Computed values

When SnMgSe$_{2}$ (Pmc2$_{1}$) is calculated with r²SCAN, the V/N is 32.2 Å³/atom.
When BSe (Fmm2) is calculated with LDA, the V/N is 15.9 Å³/atom.
We ran SevenNet-l3i5 (machine-learned potential) on Ca$_{5}$S$_{4}$Se (C2/m) and found that its V/N is 24.0 Å³/atom.
When kesterite Cu2ZnGeS4 (I-4) is calculated with LDA, the V/N is 17.7 Å³/atom.
We ran HSE06+D3 on trifluorosilane (P6$_{3}$) (at 8 GPa) and found that its V/N is 10.4 Å³/atom.
When monostrontium ruthenate (I4/mcm) (at 4.5 GPa) is calculated with r²SCAN, the V/N is 11.9 Å³/atom. When SrRuO3 (Pnma) at ambient pressure is measured, the volume is 12.08 Å³/atom (diffraction).
When Cd$_{4}$SSe$_{2}$Te (P2/m) is calculated with PET-OMAD-S (machine-learned potential), the V/N is 22.9 Å³/atom.
We ran SevenNet-l3i5+D3(BJ) (machine-learned potential) on PICl$_{6}$ (P$\bar{4}$2$_{1}$m) and found that its V/N is 30.9 Å³/atom.